Computed values

W3Rh in Immm, No. 71 was studied in DFT-PBEsol, where its lowest ω_opt(Γ) (< 0 if imaginary) equals 101.0 cm-1.
Experimentally, Nb (Im-3m) has a volume of 18.07 Å³/atom (diffraction). Within EAM (force field), Nb in Im-3m, No. 229 is found to have a volume of 18.1 Å^3/atom.
Experimentally, LiO (P63/mmc) has a volume of 8.47 Å³/atom (diffraction). Within PET-OMat-S (machine-learned potential), LiO in P4_2/mnm, No. 136 is found to have a volume of 9.9 Å^3/atom.
Within PET-OMAD-S (machine-learned potential), Ag2Al2SSe3 in C2, No. 5 (+2.4% uniaxial strain along [100]) is found to have a volume of 23.2 Å^3/atom.
Within DFT (LDA), TaAlSeCl4 in C2, No. 5 is found to have a ΔH_f of -1.07 eV atom⁻¹.
Within PET-OMAD-S (machine-learned potential), TiGe3C4 in P3m1 (remark: without LO-TO splitting) is found to have a highest optical phonon frequency at Γ of 742 cm-1.
CsRb2MgBr5 in Immm, No. 71 (+1.5% biaxial strain in the (100) plane) was studied in r2SCAN+D3(BJ), where its static dielectric constant equals 6.5.
Within DFT-HSE06, W3Rh5 in Amm2 (remark: without LO-TO splitting) is found to have a highest optical phonon frequency at Γ of 253 cm-1.
Within HSE06+D3(BJ), Sn3TeS2Se3 in P3m1 is found to have a ΔH_f of -0.42 eV atom⁻¹.
Ca5Mg3Si4 in P-43m was studied in PET-OMAD-S (machine-learned potential), where its B_0 equals 41 GPa.
Within r2SCAN+D4, CsCuSe in Cmcm, No. 63 is found to have a lowest ω_opt(Γ) (< 0 if imaginary) of 21.83 cm-1, an average ε_∞ of 4.091 and a static refractive index n(0) averaged over directions of 2.023.
Na2CdSnS4 in I-4, No. 82 (+3.38% shear strain between [110] and [001]) was studied in DFT-PBEsol, where its computed band gap equals 1.86 eV.
Within DFT-r2SCAN, BaCuSnGe2 in I4mm is found to have a volumetric mass density of 6.641 g/cm3, a mean nearest-neighbor separation of 2.761 Å, an a of 4.714 Å, a c-axis lattice parameter of 10.46 Å, an average nearest-neighbor distance for tin atoms of 2.709 Å and an average nearest-neighbor distance for germanium atoms of 2.546 Å.
ScTi2Ga4 in I4/mmm, No. 139 was studied in DFT-PBEsol, where its volume equals 16.4 Å^3/atom.
Within DFT-HSE06, SrAg4P2 in R-3m, No. 166 is found to have a B_0 of 69 GPa.
Experimentally, CaAuLi (Pnma) has a band gap of 0 eV (metallic, no gap). Within DFT-PBEsol, CaAuLi in Imm2, No. 44 is found to have a computed band gap of 0.00 eV.